DFT results

formula  symmetry  case  theory  remark  result  measured
NiPtZn6  P4/nmm  2 + 2 superlattice  DFT (r2SCAN)  -  reflectance at 589 nm 55.09 %; refractive index at 589 nm 3.355; imaginary part of the refractive index at 589 nm 3.304; refractive index at 193 nm 1.015; imaginary part of the refractive index at 193 nm 1.951  -
TaAlSi  Pmn2_1, orthorhombic  m/n superlattice, m = 2, n = 2  DFT (r2SCAN)  -  calculated density 8.536 g/cm3; average nearest-neighbor distance 2.586 Å; a-axis lattice constant 3.677 Å; lattice parameter b 5.780 Å; unit-cell parameter c 8.642 Å; average nearest-neighbor distance around Al (CN = 12) 2.825 Å  -
Ca6SnGeO2  Pmma  2 + 2 superlattice  SOGGA  -  formation energy from the elements -1.6 eV/atom  -
ScAgCuGa  F-43m, cubic  -  DFT (LDA)  -  mean density of states in a window of roughly ±0.4 eV centred on E_F 0.359 states/eV per atom  -
Fe2NiGa  F-43m, cubic  -  DFT (LDA)  -  mean density of states in a window of roughly ±0.4 eV centred on E_F 0.808 states/eV per atom; electron spin polarization in an energy window around E_F -30.10 %; largest local magnetic moment (spin contribution) 2.434 μ_B; MCA energy (positive for easy-axis anisotropy) 0.000 meV per atom; MAE density (easy axis if positive) 0.000 MJ/m³; orbital magnetic moment of the most magnetic element 0.056 μ_B  -
Y2PdAg  Fm-3m, cubic  -  optB88-vdW  -  calculated band-gap energy 0.0 eV  -
CuAgP2N4  P222_1, orthorhombic  m/n superlattice, m = 2, n = 2  DFT (LDA)  -  calculated band-gap energy 2.0 eV  -
Mn3Ni  P-6m2, hexagonal  -  MACE-MPA-0 (machine-learned potential)  -  formation energy from the elements 0.0 eV/atom  -
nickel digermanide  Fm-3m, cubic  -  DFT (PBEsol)  -  formation energy from the elements -0.2 eV/atom  -
α-zirconium monosilicide  Pnma, orthorhombic  -  PET-MAD-S 1.6 (machine-learned potential)  -  cell volume per atom 18 Å3/atom  volume = 17.41 Å³/atom (diffraction)
cubic calcium titanium trioxide  Pm-3m, cubic  -  DD-r2SCANH  -  median of the energy distribution of optical transitions 8.198 eV  -
YOs2  Fd-3m, cubic  -  DFT (r2SCAN)  -  mean density of states in a window of roughly ±0.4 eV centred on E_F 0.935 states/eV per atom  -
BaMg2Co  Cmcm, orthorhombic  -  DFT (r2SCAN)  -  mean density of states in a window of roughly ±0.4 eV centred on E_F 0.566 states/eV per atom; electron spin polarization in an energy window around E_F -7.68 %; largest local magnetic moment (spin contribution) 1.638 μ_B  -
LaLuV2O8  I-4m2  1 + 1 superlattice  LAK  -  calculated band-gap energy 3.4 eV  -
ordered Al0.5In0.5Se  Pmmn, orthorhombic  m/n superlattice, m = 2, n = 2  MS-B86bl  -  calculated band-gap energy 0.3 eV  -
Te2As2S  -  two-dimensional (2D) nanosheet, two monolayers stacked with a 180° twist, tellurium above sulfur  HSE06+D3  -  a-axis lattice constant 3.867 Å; average nearest-neighbor distance 2.734 Å; vertical distance between the top and bottom atoms 16.08 Å; distance between the centres of the two layers 9.745 Å  -
delafossite silver aluminium oxide  R-3m, rhombohedral  -  mBJ  doubtful  harmonic mean of the directional hole effective masses 1.211 m_0  -
ScAuCd  P4/mmm, tetragonal  -  PET-OMat-S (machine-learned potential)  -  cell volume per atom 20 Å3/atom  -
YTiGe  P4/nmm, tetragonal  -  DFT (PBEsol)  -  cell volume per atom 20 Å3/atom  volume = 20.85 Å³/atom (diffraction)
TaRu  P4/nmm, tetragonal  -  hybrid DFT (HSE06)  -  mean density of states in a window of roughly ±0.4 eV centred on E_F 0.532 states/eV per atom  -
Ti2Si  I4/mcm, tetragonal  -  PBEsol+SOC  -  cell volume per atom 15 Å3/atom  -
Ta2Mo2CoIrRh2  Pmmm, orthorhombic  m/n superlattice, m = 2, n = 2  PET-OMat-S (machine-learned potential)  -  cell volume per atom 15 Å3/atom  -
Nb2Al3Pt3  Pmmm, orthorhombic  m/n superlattice, m = 1, n = 1  DFT (r2SCAN)  -  mean density of states in a window of roughly ±0.4 eV centred on E_F 0.678 states/eV per atom  -
MnCuCo4Sn2  P4/mmm, tetragonal  m/n superlattice, m = 2, n = 2  DFT (PBEsol)  -  mean density of states in a window of roughly ±0.4 eV centred on E_F 0.981 states/eV per atom; electron spin polarization in an energy window around E_F -18.59 %; largest local magnetic moment (spin contribution) 3.020 μ_B  -
ordered Ga2Se1.5S0.5Te  Cm, monoclinic  -  PBEsol+D3  -  calculated band-gap energy 1.7 eV  -
WPtRhCo  Ama2  1 + 1 superlattice  r2SCAN+rVV10  doubtful: it includes the strain energy of another functional's geometry  formation energy from the elements -0.2 eV/atom  -
Au2NiRhO4  R-3m, rhombohedral  m/n superlattice, m = 2, n = 2  DFT (r2SCAN)  -  mean density of states in a window of roughly ±0.4 eV centred on E_F 0.319 states/eV per atom; electron spin polarization in an energy window around E_F 52.47 %; largest local magnetic moment (spin contribution) 1.180 μ_B  -
Mn2FeAl  P4/mmm, tetragonal  -  hybrid DFT (HSE06)  -  calculated band-gap energy 0.0 eV  -
Ba2RuNbO6  Fm-3m, cubic  -  SCAN  -  magnetic moment 0.0 μ_B/atom  -
AlB2  P6/mmm  -  DFT (LDA)  -  cell volume per atom 8 Å3/atom  -
ordered YSn0.5Ge0.5  Amm2, orthorhombic  m/n superlattice, m = 3, n = 3  PET-MAD-S 1.6 (machine-learned potential)  -  cell volume per atom 25 Å3/atom  -
TiPtPdAu  I-4m2, tetragonal  -  SevenNet-l3i5 (machine-learned potential)  -  G_H 46.66 GPa; Hill-averaged Young's modulus 129.3 GPa; C11 219.0 GPa; C12 177.1 GPa; C13 164.4 GPa; C33 250.2 GPa  -